Relaxed structures from a DFT study of interstitial Si in GeAsSe (Pnna)

They can include metastable forms and reference structures, such as a clean host or a free molecule. Learned potentials proposed many of the starting structures, and made any amorphous part.

A periodic cell (As16Ge16Se16Si, charge -2), relaxed in r2SCAN+rVV10 with forces of up to 0.23 eV/Å left:
49
Lattice="10.1717 0 0 0 10.1885 0 0 0 11.9088" pbc="T T T"
Se 0.283 8.707 1.346
Se 5.255 8.745 1.353
Se 7.164 1.618 1.543
As 7.959 5.923 1.494
As 4.721 4.132 1.64
As 2.964 5.873 1.585
As 9.992 3.834 1.728
Ge 1.594 1.962 1.829
Ge 8.986 7.58 2.865
Si 1.058 10.147 2.937
Ge 6.182 0.008 2.965
Ge 3.923 7.649 2.994
Ge 6.369 5.163 3.129
Ge 8.624 2.472 3.225
Ge 3.501 2.614 3.164
Ge 1.3 5.057 3.252
As 7.878 9.141 4.444
As 2.734 9.253 4.453
As 9.643 0.673 4.566
As 4.503 0.861 4.567
Se 0.288 6.725 4.582
Se 5.412 6.746 4.633
Se 7.268 3.656 4.778
Se 2.381 3.794 4.919
As 7.256 0.71 7.234
Se 7.992 6.624 7.201
Se 2.884 6.5 7.325
Se 4.652 3.362 7.364
Se 9.952 3.495 7.354
As 5.439 9.204 7.356
As 0.544 9.318 7.541
As 2.215 0.944 7.715
Ge 8.953 5.114 8.743
Ge 6.353 2.44 8.764
Ge 6.521 7.553 8.826
Ge 3.762 4.941 8.902
Ge 1.574 7.608 8.972
Ge 8.853 10.105 8.973
Ge 3.982 10.117 9.136
Ge 1.008 2.505 9.208
As 7.276 4.164 10.278
As 5.521 5.888 10.341
As 0.312 6.082 10.372
Se 5.305 1.298 10.539
Se 7.908 8.555 10.485
Se 9.484 1.547 10.577
As 2.023 4.239 10.62
Se 3.129 8.423 10.572
Se 2.622 1.512 11.771

A periodic cell (As32Ge32Se32Si, charge -2), relaxed in r2SCAN+rVV10:
97
Lattice="10.1717 10.1885 0 10.1717 -10.1885 0 10.1717 0 -11.9088" pbc="T T T"
Se 20.685 -1.542 -10.659
Se 25.755 -1.589 -10.599
Se 15.428 -1.382 -10.599
Se 22.53 1.596 -10.595
As 18.124 -4.152 -10.461
Se 10.567 -1.457 -10.465
Se 27.613 1.593 -10.504
Se 17.414 1.659 -10.546
As 14.867 -5.918 -10.356
As 13.108 -4.182 -10.361
As 19.978 4.196 -10.361
As 18.24 5.947 -10.375
As 23.281 -4.242 -10.313
As 14.865 4.185 -10.294
As 20.273 -6.353 -10.192
Ge 11.816 1.99 -10.026
Ge 19.183 -2.533 -9.079
Ge 21.598 -0.005 -9.123
Ge 26.68 -0.033 -9.087
Ge 16.433 0.093 -9.067
Ge 23.959 2.569 -8.951
Ge 24.363 -2.551 -8.917
Ge 14.128 -2.451 -8.923
Si 11.282 0.011 -8.869
Ge 18.866 2.565 -8.9
Ge 19.296 7.619 -8.922
Ge 18.814 -7.686 -8.761
Ge 16.567 -4.946 -8.842
Ge 16.547 5.111 -8.766
Ge 21.63 5.096 -8.762
Ge 13.712 2.687 -8.709
Ge 21.656 -5.068 -8.616
As 18.153 -0.868 -7.561
As 7.917 -1.009 -7.453
As 23.264 -0.864 -7.497
As 19.926 0.848 -7.511
As 25.014 0.881 -7.515
As 13.014 -0.839 -7.422
As 14.798 0.921 -7.405
Se 10.528 -3.537 -7.251
Se 15.587 -3.41 -7.303
Se 20.622 -3.385 -7.328
As 9.627 0.746 -7.329
Se 22.542 3.506 -7.279
Se 15.669 6.731 -7.277
Se 17.375 -6.549 -7.248
Se 17.5 3.575 -7.238
Se 12.615 3.885 -6.961
Se 8.028 -3.553 -4.674
Se 18.167 -3.441 -4.663
Se 14.929 3.486 -4.659
Se 9.832 3.57 -4.705
Se 13.043 6.644 -4.709
Se 14.834 -6.716 -4.643
Se 13.075 -3.559 -4.597
As 7.296 0.808 -4.644
Se 20.079 3.476 -4.563
As 5.501 -0.893 -4.52
As 17.363 0.832 -4.461
As 10.609 -0.897 -4.446
As 15.61 -0.903 -4.428
As 12.318 0.88 -4.441
As 20.797 -0.819 -4.323
As 22.519 0.938 -4.228
Ge 6.301 2.531 -3.194
Ge 14.008 5.1 -3.195
Ge 8.944 5.159 -3.201
Ge 13.935 -5.171 -3.079
Ge 8.924 -5.111 -3.139
Ge 6.59 -2.551 -3.064
Ge 11.657 -2.555 -2.97
Ge 16.71 -2.564 -2.986
Ge 16.341 2.532 -2.991
Ge 11.212 2.573 -3.036
Ge 11.752 7.65 -2.985
Ge 8.895 0.009 -2.921
Ge 3.965 -0.011 -2.797
Ge 13.974 0.008 -2.819
Ge 19.006 -0.004 -2.815
Ge 11.198 -7.658 -2.743
As 7.278 4.208 -1.659
As 15.679 -4.278 -1.563
As 12.329 4.223 -1.588
As 17.406 4.216 -1.551
As 10.61 5.996 -1.576
As 15.672 5.992 -1.6
As 10.502 -4.139 -1.524
As 12.254 -5.933 -1.366
Se 3.139 -1.742 -1.385
Se 7.946 -1.524 -1.398
Se 5.164 1.496 -1.411
Se 9.759 1.615 -1.407
Se 13.064 -1.567 -1.32
Se 18.106 -1.59 -1.313
Se 14.906 1.589 -1.33
Se 19.703 1.645 -1.291
Se 2.554 1.406 -0.11

A periodic cell (As32Ge32Se32Si, charge -1, atomic moments summing to 0.6 μB), relaxed in r2SCAN+rVV10:
97
Lattice="10.1717 10.1885 0 10.1717 -10.1885 0 10.1717 0 -11.9088" pbc="T T T"
Se 20.564 -1.589 -10.772
Se 22.418 1.809 -10.827
Se 15.646 -1.568 -10.604
Se 25.852 -1.6 -10.643
Se 12.295 1.598 -10.561
Se 17.425 1.638 -10.589
Se 27.572 1.573 -10.53
Se 20.649 8.615 -10.54
As 14.848 -5.892 -10.415
As 13.095 -4.163 -10.363
As 23.25 -4.243 -10.427
As 14.835 4.216 -10.406
As 19.924 -6.003 -10.329
As 18.194 -4.245 -10.35
As 19.916 4.271 -10.343
As 18.177 6.016 -10.341
Ge 21.484 0.133 -9.459
Ge 24.337 -2.539 -9.064
Ge 11.415 0.007 -9.058
Ge 16.545 0.026 -9.11
Ge 26.657 -0.034 -9.057
Ge 23.91 2.554 -9.068
Ge 19.283 -2.514 -8.982
Ge 18.808 -7.643 -8.878
Ge 14.213 -2.505 -8.942
Ge 13.756 2.565 -8.946
Ge 18.809 2.619 -8.91
Ge 19.252 7.66 -8.863
Ge 16.5 -5.09 -8.754
Ge 21.613 -5.084 -8.768
Ge 16.468 5.14 -8.783
Ge 21.61 5.132 -8.753
As 23.034 -0.845 -7.884
As 20.001 0.916 -7.623
As 13.135 -0.841 -7.49
As 18.246 -0.821 -7.529
As 24.858 0.769 -7.543
As 9.743 0.883 -7.454
As 14.873 0.911 -7.517
As 7.985 -0.86 -7.421
Se 15.625 -3.464 -7.276
Se 20.715 -3.454 -7.318
Se 22.537 3.495 -7.342
Se 12.393 3.556 -7.262
Se 17.38 3.567 -7.267
Se 15.549 6.785 -7.311
Se 17.382 -6.675 -7.237
Se 10.546 -3.475 -7.235
As 14.345 8.94 -5.566
Se 7.976 -3.62 -4.69
Se 18.181 -3.573 -4.658
Se 20.099 3.417 -4.669
Se 14.903 -6.719 -4.576
Se 13.1 -3.529 -4.626
Se 14.935 3.409 -4.588
Se 9.876 3.488 -4.61
As 22.781 0.594 -4.456
Se 13.115 6.53 -4.528
As 20.868 -0.962 -4.391
As 10.589 -0.88 -4.398
As 15.701 -0.91 -4.419
As 17.482 0.807 -4.432
As 12.345 0.856 -4.392
As 7.229 0.878 -4.307
Si 5.63 -0.792 -3.846
Ge 8.975 -5.192 -3.22
Ge 13.976 -5.112 -3.101
Ge 8.935 5.071 -3.133
Ge 11.397 -7.74 -2.992
Ge 11.673 -2.565 -2.982
Ge 16.803 -2.573 -2.996
Ge 16.406 2.453 -2.97
Ge 14.062 4.962 -3.029
Ge 6.673 -2.699 -2.942
Ge 6.118 2.549 -2.868
Ge 11.255 2.507 -2.93
Ge 11.712 7.589 -2.89
Ge 8.927 -0.034 -2.777
Ge 14.033 -0.039 -2.81
Ge 19.19 -0.012 -2.82
Ge 3.855 0.017 -2.51
As 10.547 -4.218 -1.58
As 17.528 4.105 -1.557
As 12.288 -5.941 -1.508
As 5.602 -4.34 -1.483
As 15.68 -4.199 -1.546
As 7.256 4.248 -1.51
As 12.34 4.152 -1.454
As 10.594 5.913 -1.492
Se 18.254 -1.631 -1.361
Se 9.815 -8.572 -1.319
Se 8.119 -1.706 -1.314
Se 13.09 -1.605 -1.32
Se 14.977 1.517 -1.306
Se 9.805 1.568 -1.285
Se 2.859 -1.639 -1.155
Se 4.658 1.765 -1.137

A periodic cell (As16Ge16Se16Si, charge -1, atomic moments summing to 0.5 μB), relaxed in r2SCAN+rVV10:
49
Lattice="10.1717 0 0 0 10.1885 0 0 0 11.9088" pbc="T T T"
Se 1.603 2.61 0.722
Si 2.911 0.924 1.309
Se 7.176 1.495 1.353
Se 0.444 8.337 1.391
As 9.605 4.325 1.458
Se 5.383 8.562 1.453
As 3.024 5.822 1.605
As 4.764 4.112 1.676
As 7.87 6.059 1.668
Ge 1.437 9.986 2.772
Ge 8.716 2.502 2.863
Ge 6.382 10.112 2.948
Ge 3.779 2.318 3.032
Ge 1.241 4.941 3.068
Ge 4.006 7.517 3.115
Ge 9.154 7.545 3.078
Ge 6.366 5.03 3.275
As 9.918 0.857 4.273
As 8.157 9.304 4.445
Se 2.126 3.276 4.506
As 4.774 0.747 4.646
As 2.916 9.15 4.581
Se 7.422 3.43 4.652
Se 0.379 6.473 4.682
Se 5.445 6.598 4.773
Se 4.795 3.519 7.146
Se 9.851 3.473 7.239
Se 8.012 6.67 7.226
Se 2.982 6.816 7.164
As 7.231 0.859 7.408
As 0.434 9.334 7.414
As 2.184 0.906 7.471
As 5.5 9.278 7.469
Ge 3.855 5.143 8.584
Ge 8.928 5.082 8.703
Ge 6.174 2.562 8.842
Ge 1.084 2.55 8.931
Ge 6.618 7.637 8.913
Ge 1.523 7.669 8.851
Ge 8.906 0.022 9.002
Ge 3.843 0.012 9.065
As 2.228 4.301 10.249
As 7.244 4.233 10.307
As 5.491 5.947 10.27
As 0.436 5.984 10.264
Se 4.746 1.636 10.527
Se 8.056 8.609 10.533
Se 9.825 1.545 10.557
Se 2.903 8.633 10.562

A periodic cell (As16Ge16Se16Si, charge +2), relaxed in r2SCAN+rVV10 with forces of up to 0.13 eV/Å left:
49
Lattice="10.1717 0 0 0 10.1885 0 0 0 11.9088" pbc="T T T"
Si 1.942 7.12 0.22
Se 7.111 1.488 1.28
Se 0.268 8.488 1.321
Se 2.16 1.457 1.361
Se 5.33 8.399 1.385
As 4.57 4.113 1.642
As 9.76 4.07 1.61
As 7.99 5.771 1.559
As 2.826 5.765 2.102
Ge 6.234 10.082 2.792
Ge 8.575 2.378 2.937
Ge 1.28 10.075 2.876
Ge 3.496 2.415 3.082
Ge 8.988 7.436 3.053
Ge 6.308 4.964 3.207
Ge 4.061 7.568 3.217
Ge 1.01 4.82 3.465
As 9.674 0.725 4.383
As 7.908 9.185 4.374
As 4.665 0.792 4.498
As 2.892 9.239 4.547
Se 7.25 3.367 4.654
Se 2.079 3.253 4.835
Se 0.225 6.611 4.771
Se 5.521 6.567 4.771
Se 4.86 3.651 7.193
Se 9.891 3.738 7.328
Se 2.963 6.785 7.252
Se 8.005 6.864 7.342
As 2.147 1.08 7.438
As 7.347 0.989 7.516
As 0.438 9.447 7.507
As 5.583 9.457 7.476
Ge 3.915 5.185 8.704
Ge 8.846 5.244 8.803
Ge 6.229 2.695 8.891
Ge 1.62 7.817 8.9
Ge 3.875 0.258 8.963
Ge 1.077 2.675 8.966
Ge 6.587 7.813 9.014
Ge 8.957 0.112 9.161
As 0.589 6.067 10.336
As 2.297 4.285 10.356
As 7.234 4.347 10.409
As 5.491 6.078 10.365
Se 4.729 1.81 10.515
Se 9.832 1.743 10.635
Se 3.071 8.794 10.553
Se 8.03 8.729 10.67

A periodic cell (As32Ge32Se32Si, charge +2), relaxed in r2SCAN+rVV10:
97
Lattice="10.1717 10.1885 0 10.1717 -10.1885 0 10.1717 0 -11.9088" pbc="T T T"
Si 22.286 -3.05 -11.681
Se 15.617 -1.603 -10.626
Se 20.617 -1.649 -10.578
Se 22.581 1.473 -10.649
Se 27.548 1.486 -10.645
Se 17.35 1.634 -10.617
Se 20.682 8.566 -10.603
Se 25.669 -1.721 -10.532
Se 12.294 1.594 -10.54
As 13.091 -4.23 -10.382
As 19.929 4.216 -10.394
As 24.995 4.201 -10.396
As 18.159 5.937 -10.379
As 19.922 -6.045 -10.276
As 18.183 -4.3 -10.345
As 14.778 4.186 -10.269
As 23.167 -4.363 -9.798
Ge 26.645 -0.068 -9.12
Ge 11.4 -0.046 -9.089
Ge 16.485 0.004 -9.138
Ge 21.682 -0.023 -9.087
Ge 14.204 -2.563 -8.956
Ge 18.834 2.544 -8.984
Ge 23.919 2.521 -8.97
Ge 18.751 -7.756 -8.948
Ge 19.265 7.602 -8.947
Ge 16.468 -5.147 -8.766
Ge 19.177 -2.671 -8.809
Ge 13.683 2.489 -8.838
Ge 21.589 5.087 -8.78
Ge 24.409 -2.538 -8.694
Ge 16.541 5.061 -8.718
Ge 21.365 -5.308 -8.417
As 19.951 0.869 -7.576
As 7.964 -0.943 -7.516
As 13.1 -0.909 -7.506
As 18.17 -0.845 -7.525
As 9.699 0.802 -7.5
As 14.853 0.831 -7.477
As 25.04 0.898 -7.5
As 23.272 -0.83 -7.378
Se 17.359 -6.757 -7.294
Se 10.51 -3.523 -7.277
Se 15.619 -3.52 -7.287
Se 17.478 3.471 -7.254
Se 22.486 3.46 -7.322
Se 20.605 -3.504 -7.11
Se 12.274 3.308 -7.058
Se 15.673 6.613 -7.141
Se 14.916 -6.669 -4.694
Se 13.098 -3.491 -4.704
Se 9.707 3.581 -4.658
Se 14.963 3.642 -4.695
Se 8.007 -3.43 -4.589
Se 18.12 -3.39 -4.601
As 12.258 1.015 -4.573
Se 20.053 3.659 -4.561
Se 13.053 6.768 -4.622
As 10.577 -0.818 -4.466
As 15.746 -0.736 -4.495
As 5.455 -0.827 -4.368
As 7.212 0.904 -4.408
As 22.448 0.935 -4.357
As 17.492 0.995 -4.408
As 20.703 -0.81 -4.327
Ge 14.041 -5.062 -3.22
Ge 13.98 5.158 -3.168
Ge 8.843 -5.018 -3.085
Ge 11.771 -2.434 -3.056
Ge 11.186 2.632 -3.055
Ge 8.861 5.186 -3.147
Ge 16.709 -2.415 -2.951
Ge 14.006 0.227 -3.047
Ge 6.134 2.597 -2.989
Ge 16.348 2.677 -3.018
Ge 11.222 -7.589 -2.9
Ge 6.563 -2.475 -2.938
Ge 11.648 7.7 -2.935
Ge 8.915 0.047 -2.833
Ge 3.785 0.054 -2.771
Ge 19.053 0.089 -2.723
As 10.757 -4.162 -1.565
As 15.624 -4.148 -1.572
As 7.194 4.294 -1.554
As 12.292 4.267 -1.592
As 12.46 -5.955 -1.54
As 7.191 -5.873 -1.482
As 5.437 -4.133 -1.53
Se 13.235 -1.407 -1.462
As 10.545 6.013 -1.543
Se 9.833 1.641 -1.357
Se 14.859 1.732 -1.432
Se 2.885 -1.528 -1.274
Se 8.018 -1.524 -1.312
Se 4.689 1.68 -1.319
Se 9.781 -8.487 -1.24
Se 18.078 -1.472 -1.248

A periodic cell (As16Ge16Se16Si, charge +4), relaxed in r2SCAN+rVV10 with forces of up to 0.18 eV/Å left:
49
Lattice="10.1717 0 0 0 10.1885 0 0 0 11.9088" pbc="T T T"
Si 1.532 7.316 0.176
Se 5.401 8.722 1.244
Se 0.098 8.85 1.203
Se 2.136 1.634 1.415
Se 6.996 1.833 1.54
As 2.952 5.929 1.511
As 8.099 5.859 1.504
As 5.236 3.575 1.607
As 9.843 4.111 1.594
Ge 1.296 0.02 2.893
Ge 6.177 0 2.929
Ge 4.012 7.68 2.853
Ge 9.028 7.551 2.996
Ge 3.62 2.437 3.095
Ge 1.271 5.131 3.143
Ge 8.7 2.63 3.185
Ge 6.475 5.031 3.184
As 9.718 0.808 4.442
As 7.92 9.239 4.387
Se 5.386 6.652 4.505
As 2.864 9.156 4.457
As 4.566 0.773 4.606
Se 0.407 6.785 4.597
Se 2.397 3.734 4.669
Se 7.45 3.697 4.859
Se 2.979 6.6 7.179
Se 4.846 3.499 7.289
Se 9.933 3.717 7.37
Se 7.988 6.747 7.39
As 0.349 9.348 7.51
As 2.091 0.929 7.577
As 7.218 0.852 7.63
As 5.446 9.305 7.615
Ge 3.874 5.055 8.747
Ge 1.535 7.593 8.715
Ge 8.717 5.072 8.832
Ge 6.137 2.543 9.04
Ge 1.014 2.574 9.049
Ge 3.784 0.158 9.145
Ge 6.557 7.671 9.076
Ge 8.897 10.179 9.214
As 0.549 5.96 10.267
As 2.259 4.176 10.431
As 5.446 5.962 10.422
As 7.178 4.228 10.527
Se 3.035 8.323 10.527
Se 4.587 1.717 10.694
Se 9.736 1.652 10.679
Se 7.993 8.61 10.717

A periodic cell (As32Ge32Se32Si, charge +4), relaxed in r2SCAN+rVV10:
97
Lattice="10.1717 10.1885 0 10.1717 -10.1885 0 10.1717 0 -11.9088" pbc="T T T"
Si 21.889 -2.887 -11.766
Se 25.865 -1.59 -10.687
Se 20.45 -1.344 -10.74
Se 22.554 1.619 -10.656
Se 20.747 8.612 -10.657
Se 15.582 -1.488 -10.632
Se 12.375 1.614 -10.568
Se 27.654 1.602 -10.634
As 14.886 -5.969 -10.387
As 19.979 -6.001 -10.393
As 18.213 -4.266 -10.431
As 13.149 -4.217 -10.408
As 23.297 -4.214 -10.392
Se 17.2 1.853 -10.431
As 15.428 3.637 -10.375
As 19.994 4.235 -10.4
As 18.245 5.993 -10.401
Ge 26.746 0.006 -9.164
Ge 24.41 -2.483 -9.053
Ge 11.445 -0.014 -9.126
Ge 21.716 0.068 -9.124
Ge 14.219 -2.542 -8.971
Ge 16.395 0.016 -9.021
Ge 23.961 2.562 -8.956
Ge 19.344 7.668 -8.986
Ge 18.87 -7.656 -8.943
Ge 19.18 -2.618 -8.91
Ge 13.824 2.46 -8.901
Ge 16.543 -5.104 -8.782
Ge 21.592 -5.05 -8.809
Ge 18.934 2.692 -8.825
Ge 16.68 5.058 -8.752
Ge 21.655 5.125 -8.789
As 18.182 -0.845 -7.551
As 19.98 0.875 -7.573
As 25.081 0.885 -7.562
As 13.054 -0.954 -7.499
As 8.048 -0.881 -7.542
As 23.343 -0.871 -7.535
As 9.792 0.866 -7.52
As 14.774 0.811 -7.373
Se 15.483 6.561 -7.385
Se 17.497 -6.648 -7.288
Se 10.574 -3.469 -7.307
Se 15.707 -3.438 -7.331
Se 20.763 -3.382 -7.346
Se 22.533 3.509 -7.305
Se 12.553 3.715 -7.319
Se 17.656 3.672 -7.113
Se 13.18 -3.573 -4.759
Se 14.976 -6.702 -4.734
Se 18.166 -3.458 -4.663
Se 9.813 3.509 -4.696
Se 13.048 6.697 -4.668
Se 8.014 -3.483 -4.596
Se 14.92 3.528 -4.62
Se 20.129 3.692 -4.562
As 5.47 -0.869 -4.437
As 10.567 -0.85 -4.447
As 20.718 -0.837 -4.399
As 7.248 0.847 -4.445
As 12.304 0.903 -4.364
As 22.469 0.901 -4.42
As 15.644 -0.866 -4.316
As 17.386 0.878 -4.336
Ge 14.11 -5.132 -3.223
Ge 11.727 -2.599 -3.21
Ge 8.928 5.121 -3.212
Ge 13.942 5.117 -3.167
Ge 8.709 -5.141 -3.126
Ge 6.531 -2.512 -2.973
Ge 6.182 2.544 -3.033
Ge 11.179 2.599 -2.982
Ge 11.665 7.678 -2.994
Ge 11.266 -7.649 -2.914
Ge 16.811 -2.547 -2.934
Ge 16.287 2.57 -2.931
Ge 3.81 0.024 -2.838
Ge 8.893 -0.001 -2.812
Ge 19.09 0.028 -2.758
Ge 13.999 0.16 -2.769
As 10.755 -4.265 -1.673
As 15.727 -4.269 -1.566
As 7.301 4.194 -1.599
As 10.554 6.01 -1.58
As 12.513 -6.03 -1.536
As 12.285 4.254 -1.55
As 15.573 6.04 -1.546
As 7.134 -5.921 -1.434
Se 13.22 -1.867 -1.404
Se 4.691 1.669 -1.381
Se 9.794 -8.528 -1.282
Se 7.97 -1.579 -1.322
Se 18.205 -1.575 -1.275
Se 2.909 -1.55 -1.338
Se 9.792 1.592 -1.323
Se 14.859 1.672 -1.217

A periodic cell (As16Ge16Se16Si), relaxed in r2SCAN+rVV10 with forces of up to 0.20 eV/Å left:
49
Lattice="10.1717 0 0 0 10.1885 0 0 0 11.9088" pbc="T T T"
Se 2.168 1.691 1.438
Se 0.305 8.707 1.446
As 2.98 5.883 1.518
Si 5.918 8.518 1.517
Se 7.384 1.701 1.573
As 4.791 4.213 1.628
As 9.786 4.301 1.723
As 8.059 6.102 1.725
Ge 4.054 7.701 2.749
Ge 1.284 0.086 2.92
Ge 6.516 0.046 3.025
Ge 3.664 2.586 3.073
Ge 8.739 2.691 3.227
Ge 1.344 5.17 3.231
Ge 9.156 7.752 3.186
Ge 6.373 5.173 3.266
As 2.999 9.265 4.367
As 4.711 0.891 4.502
As 9.897 1.014 4.603
Se 5.344 6.82 4.595
Se 2.29 3.609 4.732
As 8.14 9.447 4.68
Se 7.278 3.662 4.835
Se 0.473 6.751 4.753
Se 7.784 6.438 7.197
Se 9.713 3.344 7.312
Se 2.917 6.596 7.287
Se 4.71 3.415 7.365
As 0.365 9.227 7.413
As 2.099 0.816 7.465
As 5.441 9.243 7.61
As 7.168 0.819 7.681
Ge 3.749 5.008 8.822
Ge 8.773 4.957 8.752
Ge 1.409 7.544 8.87
Ge 6.536 7.478 8.918
Ge 0.993 2.43 8.968
Ge 6.048 2.487 9.107
Ge 3.669 10.092 9.128
Ge 8.942 10.051 9.105
As 0.274 5.909 10.304
As 2.046 4.139 10.39
As 5.393 5.919 10.428
Se 8.301 8.178 10.437
As 7.145 4.196 10.49
Se 4.364 1.654 10.645
Se 2.726 8.514 10.599
Se 9.811 1.419 10.654
Se 5.921 9.582 11.528

A periodic cell (As32Ge32Se32Si), relaxed in r2SCAN+rVV10:
97
Lattice="10.1717 10.1885 0 10.1717 -10.1885 0 10.1717 0 -11.9088" pbc="T T T"
Se 15.632 -1.57 -10.633
Se 20.686 -1.563 -10.614
Se 12.372 1.621 -10.592
Se 17.445 1.618 -10.622
Se 22.533 1.622 -10.609
Se 20.646 8.667 -10.497
Se 17.534 -8.566 -10.4
As 13.121 -4.218 -10.382
As 23.291 -4.236 -10.397
As 14.904 4.236 -10.355
As 19.876 4.372 -10.356
As 14.882 -5.953 -10.336
As 19.94 -5.937 -10.289
As 18.199 -4.194 -10.331
Si 26.127 -1.643 -10.274
As 18.128 6.176 -10.207
Ge 16.544 0.02 -9.137
Ge 21.622 0.022 -9.13
Ge 11.461 0.075 -9.066
Ge 24.374 -2.581 -8.984
Ge 14.203 -2.515 -8.974
Ge 18.85 2.608 -8.97
Ge 19.3 -2.51 -8.922
Ge 13.79 2.577 -8.936
Ge 23.953 2.557 -8.929
Ge 18.894 -7.538 -8.775
Ge 21.642 -5.045 -8.759
Ge 26.859 0.064 -8.838
Ge 21.617 5.138 -8.758
Ge 16.529 -5.054 -8.719
Ge 16.501 5.128 -8.683
Ge 19.319 7.758 -8.73
As 23.3 -0.884 -7.558
As 13.149 -0.841 -7.515
As 18.218 -0.81 -7.515
As 14.895 0.902 -7.518
As 19.963 0.937 -7.54
As 25.025 0.93 -7.433
As 9.933 1.032 -7.38
Se 15.585 -3.445 -7.272
Se 20.747 -3.441 -7.272
Se 17.459 3.514 -7.259
Se 22.508 3.516 -7.291
Se 12.404 3.567 -7.27
Se 17.443 -6.564 -7.159
Se 10.617 -3.488 -7.188
As 8.188 -0.709 -7.23
Se 15.526 6.679 -7.211
Se 18.036 -3.634 -4.771
Se 9.759 3.443 -4.722
Se 14.949 3.534 -4.726
Se 13.106 6.709 -4.709
Se 14.853 -6.684 -4.611
Se 7.953 -3.552 -4.643
Se 13.066 -3.507 -4.606
Se 19.929 3.45 -4.631
As 10.479 -0.934 -4.462
As 20.782 -0.835 -4.5
As 12.246 0.799 -4.507
As 5.458 -0.889 -4.4
As 17.36 0.838 -4.352
As 7.183 0.876 -4.404
As 22.517 0.912 -4.439
As 15.63 -0.908 -4.329
Ge 8.868 5.056 -3.249
Ge 13.983 5.092 -3.235
Ge 8.846 -5.143 -3.145
Ge 13.961 -5.095 -3.109
Ge 11.204 2.511 -3.074
Ge 11.66 7.647 -3.07
Ge 11.21 -7.651 -2.974
Ge 6.562 -2.561 -2.98
Ge 11.566 -2.574 -3.002
Ge 16.785 -2.63 -3.018
Ge 6.101 2.541 -2.957
Ge 16.253 2.559 -2.99
Ge 19.135 -0.023 -2.859
Ge 3.795 -0.001 -2.802
Ge 8.871 -0.004 -2.826
Ge 13.856 -0.029 -2.839
As 12.294 4.205 -1.67
As 10.551 5.965 -1.676
As 7.243 4.212 -1.567
As 15.598 5.968 -1.573
As 12.262 -5.963 -1.526
As 10.5 -4.24 -1.549
As 15.668 -4.232 -1.532
Se 18.53 -1.887 -1.532
As 17.338 4.209 -1.53
Se 9.832 1.579 -1.36
Se 14.607 1.758 -1.44
Se 9.82 -8.653 -1.306
Se 2.836 -1.587 -1.345
Se 7.969 -1.583 -1.324
Se 12.904 -1.569 -1.325
Se 4.688 1.583 -1.292
Se 15.965 -0.736 -0.302

A periodic cell (As16Ge16Se16Si, charge +1, atomic moments summing to 0.5 μB), relaxed in r2SCAN+rVV10 with forces of up to 0.14 eV/Å left:
49
Lattice="10.1717 0 0 0 10.1885 0 0 0 11.9088" pbc="T T T"
Si 1.233 7.198 0.456
Se 9.923 9.058 1.24
Se 5.595 8.548 1.321
Se 2.141 1.584 1.385
Se 7.31 1.559 1.453
As 3.178 5.684 1.502
As 9.814 4.159 1.578
As 8.051 5.861 1.589
As 4.945 3.889 1.667
Ge 1.224 10.168 2.849
Ge 4.135 7.505 2.878
Ge 6.355 10.146 2.908
Ge 8.993 7.613 3.036
Ge 3.593 2.44 3.083
Ge 8.769 2.5 3.1
Ge 1.36 5.057 3.079
Ge 6.442 4.959 3.26
As 2.888 9.079 4.325
As 4.588 0.695 4.47
Se 0.532 6.803 4.474
As 9.79 0.801 4.553
Se 5.457 6.604 4.644
As 7.981 9.26 4.557
Se 2.213 3.537 4.695
Se 7.459 3.516 4.806
Se 4.728 3.585 7.301
Se 9.943 3.651 7.315
Se 7.958 6.67 7.254
Se 2.97 6.809 7.347
As 7.205 0.944 7.529
As 0.441 9.431 7.49
As 2.217 0.997 7.559
As 5.471 9.368 7.564
Ge 8.771 5.082 8.77
Ge 3.832 5.159 8.812
Ge 6.574 7.662 8.931
Ge 1.493 7.761 8.936
Ge 1.085 2.62 9.008
Ge 6.092 2.588 8.984
Ge 8.903 0.071 9.088
Ge 3.8 0.044 9.209
As 0.412 6.025 10.281
As 2.169 4.303 10.45
As 7.182 4.252 10.441
As 5.483 6.027 10.412
Se 8.06 8.593 10.541
Se 9.765 1.673 10.604
Se 4.664 1.698 10.664
Se 2.718 8.576 10.837

A periodic cell (As16Ge16Se16Si, charge -1, atomic moments summing to 0.5 μB), relaxed in r2SCAN+rVV10 with forces of up to 0.29 eV/Å left:
49
Lattice="10.1717 0 0 0 10.1885 0 0 0 11.9088" pbc="T T T"
Se 5.43 9.313 0.018
Se 2.283 1.524 1.327
Se 7.292 1.489 1.5
As 9.724 4.253 1.544
Se 0.328 8.596 1.459
As 4.79 4.167 1.641
As 2.998 5.867 1.56
As 7.699 6.386 1.823
Si 5.929 8.23 1.812
Ge 1.337 0.015 2.859
Ge 3.679 2.468 3.01
Ge 8.739 2.596 2.998
Ge 4.066 7.503 3.041
Ge 1.262 5.015 3.087
Ge 6.555 10.092 3.12
Ge 9.158 7.744 3.251
Ge 6.291 5.114 3.37
As 2.97 9.225 4.418
As 4.719 0.826 4.522
As 9.997 1.093 4.496
Se 2.199 3.453 4.613
Se 7.377 3.548 4.739
Se 0.438 6.561 4.707
As 8.28 9.494 4.739
Se 5.148 6.465 4.904
Se 4.789 3.622 7.23
Se 7.884 6.571 7.245
Se 9.754 3.44 7.289
Se 2.854 6.701 7.303
As 0.348 9.309 7.387
As 2.124 0.855 7.453
As 7.192 0.885 7.604
As 5.49 9.284 7.607
Ge 8.84 5.044 8.766
Ge 3.808 5.127 8.771
Ge 1.055 2.526 8.928
Ge 1.369 7.669 8.9
Ge 6.062 2.594 8.958
Ge 6.625 7.607 8.999
Ge 3.729 10.178 9.11
Ge 8.95 10.176 9.086
As 2.108 4.239 10.34
As 0.341 5.956 10.313
As 7.155 4.238 10.411
As 5.438 6.002 10.431
Se 4.425 1.815 10.486
Se 8.329 8.387 10.489
Se 9.857 1.54 10.621
Se 2.737 8.618 10.589
